| compound | space group | case | functional | average volume per atom [Å3/atom] | experiment |
|---|---|---|---|---|---|
| tantalum titanium silicide TaTi3Si4 | Pmmm | biaxially strained by +1.5% in the (001) plane | PET-MAD-S 1.6 (machine-learned potential) | 15.0 | - |
| orthorhombic lanthanum indate | - | biaxially strained by -1% in the (001) plane | DFT (PBE) | 14.3 | unstrained LaInO3 (Pnma): volume = 13.97 Å³/atom (295 K, diffraction) |
| gold indium iodide AuInI4 | C2/m | at p = 3 GPa | PET-MAD-S 1.6+D3(BJ) (machine-learned potential) | 31.1 | - |
| TiTaO4 | Pmn21 | +2% biaxial strain in the (100) plane | PET-OMat-S (machine-learned potential) | 11.8 | - |
| strontium calcium ruthenium oxide SrCaRu2O6 | Amm2 | -0.8% uniaxial strain parallel to [001] | MACE-MPA-0 (machine-learned potential) | 12.0 | - |
| anatase titania | I41/amd | +1.2% uniaxial strain parallel to [001] | DFT (PBEsol) | 11.4 | unstrained TiO2 (I41/amd): volume = 12.01 Å³/atom (diffraction) |
| LaAgSb2 | P4/nmm | - | DFT (PBEsol) | 25.5 | - |
| 3C-silicon carbide | - | - | LAK | 10.4 | volume = 10.35 Å³/atom (diffraction) |
| intermetallic AgCuNiAl | F-43m | - | DFT (PBEsol) | 13.1 | - |
| tantalum sulfide Ta2S5 | Cmmm | at p = 4.5 GPa | DFT-LDA | 22.0 | - |
| LiHS (lithium hydrogen sulfide) | Pmc21 | - | DFT (PBEsol) | 15.2 | volume = 15.81 Å³/atom (diffraction) |
| NaSn2As2 | R-3m | -0.75% biaxial strain in the (0001) plane | DFT (PBEsol) | 25.2 | unstrained NaSn2As2 (R-3m): volume = 25.55 Å³/atom (diffraction) |
| sodium iron cobalt arsenide Na2FeCoAs2 | P-4m2 | - | DFT (PBE) | 17.6 | - |
| scandium gallium aluminum nitride Sc2Ga2AlN5 | R3m | - | DFT-LDA | 9.7 | - |
| BN | P-6m2 | -1% uniaxial strain along [11-20] | GFN1-xTB (tight binding) | 9.2 | unstrained BN (F-43m): volume = 5.91 Å³/atom (diffraction) |
| gold zinc oxide Au2ZnO4 | I41/amd | - | revPBE+D3(BJ) | 14.0 | - |
| barium tin titanium oxide Ba3SnTi2O9 | P4/mmm | - | DFT (PBEsol) | 13.4 | - |
| ordered AlP0.75Sb0.25 | R3m | - | PET-MAD-S 1.6+D3(BJ) (machine-learned potential) | 22.2 | - |
| GaSc2PAs2 | P-6m2 | - | SevenNet-l3i5 (machine-learned potential) | 24.8 | - |
| Te2V2O9 | Fdd2 | +1% biaxial strain in the (001) plane | PET-MAD-S 1.6 (machine-learned potential) | 13.5 | unstrained Te2V2O9 (Fdd2): volume = 13.21 Å³/atom (diffraction) |
| α-lead(IV) oxide | - | - | DFT (PBEsol) | 13.7 | volume = 13.49 Å³/atom (diffraction) |
| ordered Ga0.5Al0.5P | P3m1 | P3m1 ordering, 38% unlike pairs | PET-OMat-S (machine-learned potential) | 20.9 | - |
| mercury ruthenium phosphide HgRuP2 | R3m | at p = 6 GPa | SevenNet-l3i5 (machine-learned potential) | 19.4 | - |
| intermetallic LaIr3 | R-3m | - | DFT (r2SCAN) | 18.6 | - |